GaZnAlO4 in #160 was studied in mBJ, where its theoretical width of the largest electronic gap close to E_F equals 3.575 eV and its theoretical E_gap (HOMO-LUMO) equals 3.575 eV.
Within DFT (LDA), a (10-10) thin film of PtTe2 (approximately 14 Å thick) is found to have a work function of 5.0 eV.
Within DFT-PBEsol, a V(Ta)[0] center (site 1 of 3) in ordered Ta0.5Nb0.5P in #8 (simulation box of 36 atoms) is found to have an electronic DOS in a window of about ±0.4 eV centered on the Fermi energy of 0.388 states/eV per atom.
Within PBE+D3(BJ), a sheet of MoTe4Br in P-1 (1 layer) is found to have an ionization potential of 5.1 eV.
an AuCuSn2(010) slab in #44 (slab thickness = 5.3 Å) was studied in DFT-PBEsol, where its electronic DOS in a window of about ±0.2 eV centered on the Fermi energy equals 0.622 states/eV per atom.
Mo2N in R-3m was studied in DFT-PBE, where its volume equals 12 Å³ per atom. Measurements on Mo2N (I41/amd) find a volume of 11.76 Å³/atom (diffraction).
Fe3Co3Pd2PtNi3 in Pm was studied in DFT (r2SCAN), where its magnetic moment per atom equals 1.4 μB/atom.
Ta3NbN4O4 in #8 was studied in DFT-PBE (remark: doubtful), where its hole effective mass m_h* harmonically averaged over directions equals 1.240 m0.
Within MACE-MPA-0 (machine-learned potential), ReMoWO9 in #156 (remark: doubtful: the cell and its end members may not have kept one structure) is found to have a ΔE_mix vs. P-3m1 ReW2O9 and P-3m1 ReMo2O9 of -4.255 meV/atom.
Na4Ni2AlGaF14 in #12 was studied in DFT (r2SCAN) (remark: not the ground state), where its theoretical energy band gap equals 3.3 eV.
Within PBE+D3(BJ), W3S5Te in #8 is found to have an average interlayer spacing of 6.293 angstrom.
Within DFT-PBE, an Ag2CuAl2(010) slab in #71 (slab thickness = 5.9 Å) is found to have an electronic DOS in a window of about ±0.2 eV centered on the Fermi energy of 0.460 states/eV per atom.
Within DFT (LDA), Sn substituting for P (site 2 of 6) in GaAl5P6 in Cm (1 in 18) (remark: doubtful) is found to have a total spin moment m_s of the cell of 0.002 μ_B and a largest single-site spin moment (m_max) of 0.000 μ_B.
Within DFT-PBEsol, an O(F) center in ScHF2 in #123 (25% O-doped) (remark: doubtful) is found to have a cell length c of 3.747 angstrom.
Within hybrid DFT (HSE06), a neutral O vacancy (site 2 of 4) in LiNiP2O7 in C2 (33-atom cell) is found to have a total spin moment m_s of the cell of 5 μ_B and a largest single-site spin moment (m_max) of 1.738 μ_B.
Within DFT (r2SCAN), Y4HfTi2SnO14 in #12 is found to have a volume of 12 Å³ per atom.